When the (010) surface of Si2N2O (space group Cmc21) (8.3 Å film) is calculated with PBE0@PBE, the IP is 7.9 eV.
We ran r²SCAN on an isolated sheet of 2H-WTe2 (space group P63/mmc) (N = 2 layers) and found that its IP is 4.8 eV.
We ran r2SCAN+rVV10 on an isolated sheet of 1T-HfSe2 (1 ML) and found that its IP is 5.9 eV.
We ran GGA-PBE on a (11-20)-oriented film of MgSnCTe (around 8 Å in thickness, indices relative to the ordered structure's axes, outermost Te exchanged for Se) and found that its IP is 4.5 eV.
We ran PBE+D3(BJ) on an isolated sheet of rhombohedral SnZnSe2 (space group R3m) (1 ML) (remark: doubtful) and found that its IP is 5.3 eV.
We ran PBE0@PBE on an isolated sheet of rhombohedral Ga2TeSe (space group R3m) (N = 3 layers) (remark: doubtful) and found that its IP is 5.0 eV.
We ran HSE06@PBE on antifluorite Na2S(1 1 0) surface (space group Fm-3m) (7.0 Å thick film) and found that its IP is 5.2 eV.
We ran PBEsol+D3(BJ) on rhombohedral MgZnSe2(11-20) surface (space group R3m) (12.2 Å thick film) and found that its IP is 5.9 eV.
We ran PBEsol+D3(BJ) on the (010) surface of Mg2Zn4S3Te3 (space group Cm) (18.5 Å film) and found that its IP is 5.3 eV.
When an isolated sheet of monoclinic In2Ga2S3Te (space group Cm) (1 ML) is calculated with HSE06@PBE, the IP is 5.8 eV.
We ran PW91 on cubic SnS2(0 0 1) surface (space group Fd-3m) (10.6 Å thick film) and found that its IP is 6.1 eV. In the lab, SnS2 (2H polytype, hexagonal layered, P-3m1) shows an ionisation energy of 6.44 eV (single crystal, (001) face, 300 K, XPS valence band and secondary electron cut-off).
When the (010) surface of GaAl2PAs2 (space group Imm2) (12.0 Å film) is calculated with SCAN, the IP is 5.5 eV.
When the (100) surface of Ga2AlSb3 (space group Imm2) (8.7 Å film) is calculated with GGA-PBEsol, the IP is 4.7 eV.
When the (100) surface of GaAl4P5 (space group I-4) (13.0 Å film) is calculated with HSE06@PBE, the IP is 6.0 eV.
We ran PBE+D3 on an isolated sheet of rhombohedral BiSbTe3 (space group R3m) (N = 2 layers) and found that its IP is 4.9 eV.
When an isolated sheet of orthorhombic Zr3TiSe8 (space group Pmm2) (N = 2 layers) is calculated with vdW-DF-C09 (remark: doubtful), the IP is 5.9 eV.
We ran PBEsol+D3(BJ) on a sheet of BiSbSe3 (space group R3m) (3 layers) (remark: doubtful) and found that its IP is 5.3 eV.
When a (110)-oriented film of CsCl (ca. 14 Å thick, outermost chlorine exchanged for iodine) is calculated with GGA-PBEsol, the IP is 5.0 eV.
When hexagonal KSr2AsI2(11-20) surface (space group P-6m2) (9.0 Å thick film) is calculated with RPBE+D3, the IP is 3.0 eV.
When tetragonal Cd3STe2(1 0 0) surface (space group I-4m2) (6.8 Å thick film) is calculated with GGA-PBEsol, the IP is 5.3 eV.
When an isolated sheet of orthorhombic SnO (space group Pmn21) (N = 4 layers) is calculated with PBE+D3(BJ), the IP is 4.9 eV. As measured, SnO (P4/nmm) has an ionisation energy of 4.65 eV (film, p-type, measured in air, photoelectron spectroscopy in air).
We ran LDA on a sheet of WS2 (space group P63/mmc) (2 layers) and found that its IP is 5.5 eV. In the lab, WS2 (R3m) shows an ionisation energy of 5.74 eV (film, 1 layer).
We ran GGA-PBE on α-cristobalite-like CO2(1 0 0) surface (4.1 Å thick film) and found that its IP is 8.1 eV.
We ran GGA-PBE on an isolated sheet of hexagonal GaTe (space group P63/mmc) (1 ML) and found that its IP is 5.2 eV. When GaTe (C2/m) is measured, the ionisation energy is 4.95 eV.